Simulation summary

Tl$_{2}$InI$_{3}$ (Cmmm) by r2SCAN+rVV10 → hole mass in the heaviest direction 2.91 mₑ, holes' distance to the next band at their edge 1.06 eV, electrons' least distance to the next band, among the states near their edge 0.40 eV, holes' least distance to the next band, among the states near their edge 1.00 eV
arsenopyrite-type RuSbTe (P2$_{1}$/c) by optB86b-vdW → formation energy -0.28 eV per atom
BaPd$_{12}$B$_{4}$ (Im$\bar{3}$) by a learned potential, quasi-harmonic to first order, on a structure that the potential relaxed and DFT didn't → mean linear thermal expansion at 300 K by a learned potential 10.2 10⁻⁶/K, mean linear thermal expansion from 300 to 1000 K by a learned potential 11.0 10⁻⁶/K, mean Grüneisen parameter at 300 K by a learned potential 1.66, thermal pressure coefficient at 300 K by a learned potential 4.25 MPa/K, thermal expansion along a at 300 K by a learned potential 10.2 10⁻⁶/K, thermal expansion along b at 300 K by a learned potential 10.2 10⁻⁶/K
RbOs$_{2}$P$_{2}$ (I4/mmm) by r²SCAN → net magnetic moment 0.00 μB per atom
HgC2O2F3 (P-1) by HSE06 → theoretical least direct gap 4.94 eV
K$_{2}$HBr$_{5}$ (P2/m) by r2SCAN+rVV10 → volume 33.3 Å³ per atom
GeOSe (Cmc21) by r²SCAN → electronic permittivity 4.84
LiTi$_{2}$O$_{4}$ (Imm2) by r²SCAN → volume 9.9 Å³ per atom [measured: LiTi2O4 (Fd-3m): volume = 10.55 Å³/atom (diffraction)]
Ca5Pd6Ge6 (Im-3m), temperature: 1200 by PET-MAD → mean linear thermal expansion from 300 K to 1200 K in dynamics under a universal potential 17.5 10⁻⁶/K, largest less least expansion among the cell's axes, from 300 K to 1200 K, in dynamics under a universal potential 0.0 10⁻⁶/K
hexagonal BaVS3 (P63/mmc) by r²SCAN → largest atomic moment 1.12 μB, magnetisation 0.10 T, size of the spin polarisation at Fermi level 97 %, lead of parallel spins over the best other order 9 meV per magnetic atom
Ba$_{15}$SrTi$_{16}$O$_{48}$ (Cm) by r2SCAN+rVV10 → theoretical band gap 2.60 eV
Li$_{2}$MgIrGe (R3m) by PBE → density 6.69 g/cm³, energy above competing phases -6 meV/atom, cohesive energy 3.56 eV/atom, states at Fermi level 0.21 per eV per atom
BaAuSn$_{3}$ (I4mm) by PBEsol → resistivity at 300 K of a square wire 8 nm wide 31.8 μΩ cm
Na$_{2}$AgPb (F$\bar{4}$3m) by PBEsol → formation energy -0.09 eV per atom
MoRe$_{2}$B (Cmcm) by r²SCAN → formation energy -0.28 eV per atom
MgCdO$_{2}$ (Pna2$_{1}$) by r²SCAN → volume 13.8 Å³ per atom